Calculated properties

- hafnium zirconium titanium sulfide HfZr2TiS8 (space group P-42m, #111): MACE-MPA-0 (machine-learned potential) mean atomic volume 20.3 Å³ per atom
- magnesium zinc tin oxide MgZnSn2O6 (space group R3, #146): DFT-PBEsol stiffness matrix element C33 219.9 GPa, stiffness matrix element C44 50.71 GPa
- ruthenium boride RuB4 (space group Pnnm, #58), at 8 gigapascals: DFT-PBE longest Ru bond length in the first coordination shell 2.337 angstrom, volume change -2.928 %
- manganese zinc oxide MnZn5O6 (space group P3m1, #156), uniaxially strained by +1.5% along [11-20]: DFT-PBE mean density of states in a window of roughly ±0.4 eV centred on EF 0.057 states/eV per atom, spin polarisation near the Fermi level 65.89 %, highest spin magnetic moment among all atomic sites 4.320 μ_B, strain energy 0.874 meV per atom, uniaxial stress (tension positive) 1.569 GPa
- Ti3Sn intermetallic (space group Cmcm, #63), uniaxially strained by -1% along [010]: DFT-r2SCAN mean atomic volume 17.8 Å³ per atom
- nickel oxide NiO (space group R-3m, #166): WC shear modulus (VRH average) 75.04 GPa, VRH Young's modulus 201.9 GPa, stiffness matrix element C11 343.6 GPa, stiffness matrix element C12 169.0 GPa, stiffness matrix element C13 174.9 GPa, stiffness matrix element C33 252.5 GPa [measured: shear modulus = 90.77 GPa (298 K, Voigt-Reuss-Hill average of measured pseudocubic elastic constants), Young's modulus = 231.9 GPa (single crystal, 298 K, Voigt-Reuss-Hill average of measured pseudocubic elastic constants)]
- strontium boride SrB6 (space group Pm-3m, #221): DFT-r2SCAN (remark: without LO-TO splitting) top zone-centre optical mode 1211 1/cm
- BiSb (space group R3m), +4.5% uniaxial strain along [0001]: SCAN (remark: without LO-TO splitting) top zone-centre optical mode 124 1/cm
- MgZnO2 (space group P3m1), +2% biaxial strain in the (10-10) plane: PBE+D3 electron band mass 0.24 m₀
- tetragonal SrRuO3 (space group I4/mcm, #140): DFT-PBEsol a-axis length 5.483 angstrom, cell length c 7.912 angstrom, ρ 6.610 g/cc, average nearest-neighbor distance ⟨dNN⟩ 2.085 angstrom, minimum first-shell distance around Sr 2.526 angstrom, longest Sr bond length in the first coordination shell 3.038 angstrom [measured: SrRuO3 (orthorhombic, Pnma): density = 6.484 g/cm³]
- LiZn2O3 (space group C2/c): MACE-MPA-0 (machine-learned potential) lowest optical phonon frequency at Γ (imaginary shown as negative) 78.66 1/cm
- Cd2SeTe (space group P-4m2): bond-order (force field) shear modulus (VRH average) 18.79 GPa, VRH Young's modulus 49.28 GPa, relative energy vs. the P3m1 polymorph -10.01 meV per atom
- strontium zirconium niobium oxide Sr3Zr2NbO9 (space group P-3m1, #164), ε = +2.25% along [11-20], all other strain components zero: DFT-PBE calculated electronic band gap 0.00 eV
- dolomite-type MgCdC2O6 (space group R-3, #148), shear strain of +3.6% between the [1-100] and [0001] directions: HSE06@PBE calculated smallest direct gap 6.059 eV
- platinum selenide PtSe2, nanosheet: DFT-r2SCAN lowest optical phonon frequency at Γ (imaginary shown as negative) 178.0 1/cm
- tungsten vanadium sulfide WVS4 (space group P-6m2, #187), biaxially strained by +1% in the (0001) plane: PBE+D3(BJ) mean density of states in a window of roughly ±0.2 eV centred on EF 0.299 states/eV per atom, spin polarisation near the Fermi level -45.30 %, highest spin magnetic moment among all atomic sites 0.645 μ_B
- TiCo2Hg intermetallic (space group Fm-3m, #225): DFT-PBEsol (remark: without LO-TO splitting) top zone-centre optical mode 234 1/cm
- CuAl5 intermetallic (space group Pmmn, #59), at 1.5 gigapascals: PBEsol+D3(BJ) mean density of states in a window of roughly ±0.4 eV centred on EF 0.389 states/eV per atom
- GeNbCSn (space group Pmm2, #25): optB88-vdW mean atomic volume 20.6 Å³ per atom
- Fe2Pt3Co3 (space group P4mm): DFT-r2SCAN mean density of states in a window of roughly ±0.2 eV centred on EF 0.598 states/eV per atom, spin polarisation near the Fermi level -45.83 %, highest spin magnetic moment among all atomic sites 3.179 μ_B
- Th2N2Te (space group I4/mmm, #139): SevenNet-0+D3(BJ) (machine-learned potential) mean atomic volume 21.5 Å³ per atom [measured: volume = 21.81 Å³/atom (diffraction)]
- vanadium tungsten selenide VWSe4, nanosheet, both in-plane lattice constants changed by +2%: DFT (LDA) calculated electronic band gap 0.00 eV
- barium niobium oxide BaNb3O6 (space group R3m, #160): DFT-PBEsol formation energy from the elements -2.28 eV atom⁻¹
- iridium nickel silicide IrNi4Si10 (space group Immm, #71): DFT-PBEsol (remark: doubtful: it includes the strain energy of another functional's geometry) formation energy from the elements -0.49 eV atom⁻¹
- TiRe7 intermetallic (space group P2/m, #10): DFT-PBEsol mean atomic volume 14.7 Å³ per atom
- tungsten sulfide WS3 (space group P4/nmm, #129): PET-OMAD-S (machine-learned potential) (remark: without LO-TO splitting) top zone-centre optical mode 539 1/cm
- TiTaGe2 (space group Pmm2), +3.6% biaxial strain in the (001) plane: DFT-PBEsol longest Ta bond length in the first coordination shell 3.065 angstrom, out-of-plane strain normal to (001) -3.729 %
- nitratine (NaNO3) (space group R-3c, #167), at 6 gigapascals: DFT-PBEsol (remark: doubtful) electron band mass 2.61 m₀
- alpha-Mg2SiO4, uniaxially strained by -1.5% along [100]: rigid-ion Morse (force field) strain energy 1.087 meV per atom, uniaxial stress (tension positive) -2.231 GPa
- zinc blende Sn0.5Ge0.5: GFN1-xTB (tight binding) polycrystalline transverse sound velocity 2.021 km s⁻¹, Debye temperature from elastic constants 221.8 K
- molybdenum telluride MoTe2, nanosheet: DFT-PBEsol work function φ 4.56 eV
- ordered In0.5Ga0.5S (space group R3m, #160), biaxially strained by +2% in the (0001) plane, cell otherwise fixed: MACE-MPA-0+D3(BJ) (machine-learned potential) strain energy 6.213 meV per atom, average in-plane stress (tensile positive) 1.949 GPa